First-principles data

Formula  Space group  Method  Volume per atom [A^3/atom]  observed
ZnPd4Sc5  P4/mmm  DFT (r2SCAN)  18.0  -
AuCu2SiS4  I-42m  MACE-MPA-0 (machine-learned potential)  19.0  -
Bi2Zn2Ba  I4/mmm  DFT (r2SCAN)  28.4  -
W2SeTe3  Pmc21  r²SCAN+rVV10  24.5  -
Al8Ni4RhCo  P2/m  PET-OMat-S (machine-learned potential)  13.5  -
PbSr3Sb2O  I4mm  DFT (r2SCAN)  29.9  -
RhLiSe2  P-3m1  PET-MAD-S 1.6 (machine-learned potential)  17.8  -
Nb2Mg4O9  P-3c1  DFT-PBEsol  10.7  volume = 10.79 Å³/atom (diffraction)